According to DFT (r2SCAN), rhombohedral LuHfHO$_{3}$ (R3m, no. 160) has a total magnetic moment per atom of 0.00 μB/atom.
According to DFT (r2SCAN), tetragonal Hf$_{3}$PdAu$_{2}$Al$_{3}$ (I$\bar{4}$m2, no. 119) has a theoretical density of 10.22 g/cc, an E$_{coh}$ of 5.10 eV per atom and a Fermi-level density of states of 0.81 per eV per atom.
At the DFT-PBE level, tetragonal YBeBN (P4/nmm, no. 129) shows a volume per atom of 11.0 A^3/atom.
According to DFT (r2SCAN), Np2Ir3Al (P63/mmc) has a formation energy of -0.90 eV per atom.
According to mBJ, MgSnN2 (Pna21) has a band gap calculated with the modified Becke–Johnson potential of 2.35 eV. Experiment gives MgSnN2 (alloy, Fm-3m) a band gap of 2.3 eV.
According to hybrid DFT (HSE06), orthorhombic LiMgF$_{3}$ (Pnma, no. 62) has a theoretical minimum direct band gap of 9.82 eV.
According to PBE+U, orthorhombic Fe$_{2}$F$_{7}$ (Imma, no. 74) has a theoretical density of 2.84 g/cc.
At the r²SCAN+rVV10 level, monoclinic KNiVF$_{5}$ (C2/m, no. 12) shows a formation energy of -2.77 eV per atom.
According to DFT (r2SCAN), FeNi2Zn (I4/mmm) has a maximum atomic magnetic moment μ$_{max}$ of 3.11 Bohr magnetons, a magnetization of 1.05 T, an absolute value of the spin polarization at E$_{F}$ of 5 % and an energy of the lowest non-ferromagnetic order relative to the ferromagnetic state of 70 meV per magnetic atom.
According to r²SCAN with independent particles and HSE06's gap, where absorption reaches 1 per μm, orthorhombic RbInH$_{2}$ (Cmcm, no. 63) (gap: HSE06, wavelength: 589, thickness: 500) (remark: by direct transitions alone, 0.04 eV above the indirect gap) has an absorption onset (α = 1 μm⁻¹) of 1.52 eV.
According to r²SCAN+D4, monoclinic PtS$_{2}$ (C2/m, no. 12) has a formation energy of -0.34 eV per atom. Experimentally, PtS2 (P-3m1) has a formation enthalpy of -26 kcal/mol, or -0.376 eV/atom (298 K).
According to DFT-PBE, hexagonal MgCo$_{6}$P$_{4}$ (P$\bar{6}$m2, no. 187) has a formation energy of -0.64 eV per atom.
At the HSE06 under pressure (with r²SCAN's cells and pressures) level, orthorhombic Ba$_{2}$CaGaTe$_{4}$I (Cmc2$_{1}$, no. 36) shows a dE_g/d ln V of the lowest direct gap (HSE06) of 0.70 eV.
At the DFT-PBE level, monoclinic Li$_{7}$Sn$_{3}$ (P2$_{1}$/m, no. 11) shows a formation energy of -0.40 eV per atom.
At the DFT-PBE level, tetragonal Co$_{2}$NiGa (I$\bar{4}$m2, no. 119) shows a volume per atom of 11.5 A^3/atom.
According to DFT (r2SCAN), Sr2Fe3O3S2 (Pbam) has a volume per atom of 14.9 A^3/atom.
At the DFT (r2SCAN) level, Ni4Cu3Al9 (Pm-3m) shows a formation energy of -0.38 eV per atom.
At the r²SCAN+rVV10 level, Rb3Mo2Br9 (R3m) shows a maximum atomic magnetic moment μ$_{max}$ of 1.88 Bohr magnetons and a magnetization of 0.00 T.
According to DFT (r2SCAN), tetragonal MgMn$_{2}$Ni$_{4}$Al (P4/mmm, no. 123) (remark: the magnetic order is undecided) has a total magnetic moment per atom of 0.00 μB/atom.
At the DFT (r2SCAN) level, CsInBr2 (C2/c) shows a volume per atom of 42.3 A^3/atom.
According to DFT (r2SCAN), cubic ScZrBe$_{4}$ (F$\bar{4}$3m, no. 216) has a total magnetic moment per atom of 0.19 μB/atom.
According to DFT (r2SCAN), Al (Im-3m) has a formation energy of 0.11 eV per atom.
At the DFT (r2SCAN) level, Sr2La2Fe4O11 (P4/mmm) shows a total magnetic moment per atom of 0.00 μB/atom.
According to r²SCAN+rVV10, monoclinic Na$_{2}$Tl$_{10}$O$_{5}$I$_{2}$ (C2/m, no. 12) has a theoretical band-gap energy of 0.90 eV.